Within DFT (PBEsol), TaNbCo6 in #187 (+1.2% uniaxial strain along [0001]) is found to have a unit-cell parameter a of 5.083 Å, a lattice parameter c of 4.142 Å, a calculated density of 11.24 g cm⁻³, an average nearest-neighbor distance ⟨d_NN⟩ of 2.444 Å, a minimum first-shell distance around Ta of 2.542 Å and a longest Ta bond length in the first coordination shell of 2.583 Å.

Within DFT (PBE), TaCrC2 in #187 (at 10 GPa) is found to have a relative volume change of -3.694 %.

Within SevenNet-l3i5 (machine-learned potential), lead zirconate in #99 is found to have a formation enthalpy of -2.42 eV/atom.

Ba3ZrTi2O9 in #35 (at 10 GPa) was studied in DFT (PBEsol), where its longest Ba bond length in the first coordination shell equals 2.893 Å and its relative volume change equals -5.818 %.

Within DFT (PBE), SiGe in #156 (-1% uniaxial strain along [0001]) is found to have a strain energy E_s of 1.129 meV atom⁻¹ and a σ (uniaxial, tension positive) of -1.569 GPa.

Within DFT (PBE), KMgYN2 in #115 (at 3 GPa) is found to have a hole conductivity effective mass (directional harmonic mean) of 2.474 m0.

Mg2Cd2Te3Se in C2 (-1.5% biaxial strain in the (001) plane) was studied in PW91, where its electron effective mass m* equals 0.14 m0.

Cs2NaCoF6 in #225 (-1.5% uniaxial strain along [111]) was studied in DFT (r2SCAN), where its net magnetization equals 0.40 μ_B/atom.

MnSnS3 in R3 was studied in DFT (PBE), where its average DOS within approximately ±0.2 eV of the Fermi level equals 0.284 states/eV per atom, its spin polarization near the Fermi level equals -72.39 % and its highest spin magnetic moment among all atomic sites equals 3.933 μ_B.

Experiment gives Ga3AlN4 (alloy, P63mc) a band gap of 3.95 eV (film, 106 nm, 300 K, spectroscopic ellipsometry). Within DFT (PBEsol), Ga3AlN4 in #156 (-1.6% uniaxial strain along [0001]) is found to have a theoretical E_g (direct) of 2.417 eV.

Sc2LaAlO6 in #146 (at 6 GPa) was studied in DFT (LDA), where its theoretical E_g (direct) equals 4.181 eV.

Within DFT (PBEsol), TaSi5C6 in P3m1 is found to have a mean atomic volume of 11.0 A^3/atom.

Within MACE-MPA-0 (machine-learned potential), Mg3Zn5O8 in #6 is found to have a mean atomic volume of 12.3 A^3/atom.

Within r2SCAN+rVV10, Ca2SrP2O8 in R-3m (+3.6% uniaxial strain along [0001]) is found to have a strain energy E_s of 8.561 meV atom⁻¹ and a σ (uniaxial, tension positive) of 6.425 GPa.

Within DFT (PBEsol), molybdenum digermanide in #62 is found to have a longest Mo bond length in the first coordination shell of 2.862 Å.

Cu2GaAlO4 in #164 (+3% biaxial strain in the (0001) plane) was studied in MACE-MPA-0 (machine-learned potential) (remark: without LO-TO splitting), where its highest-frequency Γ mode without LO–TO splitting equals 710 cm-1.

Ag2TaNbO6 in #146 (-1% biaxial strain in the (0001) plane) was studied in DFT (r2SCAN), where its theoretical band-gap energy equals 1.84 eV.

Measurements on CuGaO2 (R-3m) find a volume of 11.32 Å³/atom (diffraction). Within DFT (PBEsol), 2H-copper gallium oxide in #194 is found to have a mean atomic volume of 10.9 A^3/atom.

Within DFT (PBE), Y3TlZnP4 in #215 (+0.8% biaxial strain in the (001) plane) (remark: without LO-TO splitting) is found to have a highest-frequency Γ mode without LO–TO splitting of 296 cm-1.

Within DFT (LDA), Sn2SSe in R-3m is found to have a mean atomic volume of 24.4 A^3/atom.

W3MnCo4P4 in #6 was studied in MACE-MPA-0 (machine-learned potential) (remark: without LO-TO splitting), where its highest-frequency Γ mode without LO–TO splitting equals 410 cm-1.

Within DFT (LDA), a sheet of BSb is found to have a theoretical E_g (direct) of 0.291 eV.

Hf3Ni2Si3 in #63 (+1.5% biaxial strain in the (001) plane) was studied in PET-OMat-S (machine-learned potential), where its strain energy E_s equals 6.500 meV atom⁻¹ and its mean biaxial stress (tension positive) equals 4.441 GPa.

As measured, unstrained CaSe (Fm-3m) has a static permittivity of 7.8. rock-salt CaSe in Fm-3m (+3.38% shear strain between [001] and [110]) was studied in DFT (PBEsol), where its ε_s equals 12.0.

Pt4GeSi3 in #6 (+0.5% biaxial strain in the (010) plane) was studied in DFT (PBEsol), where its unit-cell parameter a equals 5.656 Å, its b equals 3.601 Å, its lattice parameter c equals 6.002 Å, its calculated density equals 12.73 g cm⁻³, its average nearest-neighbor distance ⟨d_NN⟩ equals 2.433 Å and its minimum first-shell distance around Ge equals 2.508 Å.

Within PBE+D3(BJ), WVS2Se2 in #187 is found to have an average DOS within approximately ±0.2 eV of the Fermi level of 0.429 states/eV per atom, a spin polarization near the Fermi level of -42.81 % and a highest spin magnetic moment among all atomic sites of 0.653 μ_B.

Within DFT (r2SCAN), PtS in P42/mmc (remark: without LO-TO splitting) is found to have a highest-frequency Γ mode without LO–TO splitting of 473 cm-1.

Within DFT (LDA), CrTi2HfN4 in P2/m (+1.6% biaxial strain in the (001) plane, other dimensions held) is found to have an average DOS within approximately ±0.2 eV of the Fermi level of 0.456 states/eV per atom, a spin polarization near the Fermi level of -11.95 %, a highest spin magnetic moment among all atomic sites of 1.406 μ_B, a strain energy E_s of 10.29 meV atom⁻¹ and a mean biaxial stress (tension positive) of 10.80 GPa.

Sn2S3Se in #46 (-1% biaxial strain in the (001) plane) was studied in optB86b-vdW, where its theoretical E_g (direct) equals 0.733 eV.

In3AlGa2P6 in #157 (+1% biaxial strain in the (0001) plane) was studied in GFN1-xTB (tight binding), where its mean atomic volume equals 24.3 A^3/atom.

Within PBEsol+U, HfGeSi2O8 in #71 (remark: without LO-TO splitting) is found to have a highest-frequency Γ mode without LO–TO splitting of 914 cm-1.

SnGeSi4O12 in #5 (+2% biaxial strain in the (001) plane) was studied in DFT (PBE), where its electron effective mass m* equals 0.67 m0.